DFT results

Crystal, Space group, System, Theory, Cell volume per atom [A^3/atom], observed
Rb2Pb2S3, I213, -, r2SCAN+rVV10, 35.3, -
orthorhombic AsMn3, Cmcm, -, r2SCAN, 14.2, -
monoclinic Bi2Li8O10Pd, C2/m, -, r2SCAN, 10.3, volume 10.37 Å³/atom (diffraction)
cubic InRh2Zr, Fm-3m, without spin polarization, r2SCAN, 16.9, -
orthorhombic chromic fluoride, Fddd, -, r2SCAN+rVV10, 12.9, -
tetragonal anhydrous cadmium sulfate, I-42m, -, r2SCAN, 11.9, CdSO4 (Pmn21): volume 12.12 Å³/atom (diffraction)
rhombohedral AsF7Ge, R3m, -, rev-vdW-DF2, 18.4, -
hexagonal AlCFO3, P-62c, -, r2SCAN, 12.3, -
Mg3BN3, P-6m2, -, r2SCANh, 12.3, Mg3BN3 (P63/mmc): volume 12.46 Å³/atom (diffraction)
full-Heusler GdPd2Sb, -, -, r2SCAN, 19.7, -
tetragonal F4MgMn, I4_1md, -, r2SCAN, 11.9, -
tetragonal Li2MgO4Ti, I4/mmm, -, r2SCAN, 8.6, -